r2SCAN+rVV10 gives Zr2TiTe2 (I4/mmm) a density of 6.53 g/cm³, an energy above competing phases of 60 meV/atom, a cohesive energy of 5.18 eV/atom and a states at Fermi level of 0.48 per eV per atom. DFT-r2SCAN predicts that the TiPt5Si(001) surface (P4/mmm) has a surface energy of 1.9 J/m2. r2SCAN+rVV10 predicts that PaO(BO3) (Pmma) has a density of 5.56 g/cm³, an energy above competing phases of 36 meV/atom and a cohesive energy of 7.40 eV/atom. DFT-r2SCAN gives the phenakite-type LiGaGeO4(11-20) surface a surface energy of 1.3 J/m2. DFT-r2SCAN gives the Zn4Ta2O9(0001) surface (P-3c1) a surface energy of 0.8 J/m2. r2SCAN+rVV10 gives the (001) surface of Ni2Pd3Te5Se5 (Pca21) a surface energy of 0.5 J/m2. r2SCAN+rVV10 gives 1T-RhTe2 a volume of 24 Å³/atom. Measurements on RhTe2 (Pa-3) find a volume of 22.27 Å³/atom (diffraction). DFT-r2SCAN predicts that LiTi4Ta14Re16Bi4 (P4/mmm) has a net magnetic moment of 0.0 μB/atom. DFT-r2SCAN predicts that the Rh2In2Sn(102) surface (P-4c2) has an adsorption energy of H by r2SCAN of -0.34 eV, an adsorption energy of S by r2SCAN of -1.00 eV and an adsorption energy of H less that of S by r2SCAN of 0.66 eV. DFT-r2SCAN predicts that the orthorhombic LaScO3(100) surface (Pnma) has a semilocal ionisation energy of 6.20 eV and a semilocal electron affinity of 1.70 eV. DFT-r2SCAN gives the (221) surface of TaZn2Al (P4/mmm) a work function of 4.4 eV. DD-RSH-CAM with spin-orbit coupling predicts that ZnSnF4 (C2/c) has a calculated excess of the least direct gap over the band gap by DD-RSH-CAM of 0.00 eV.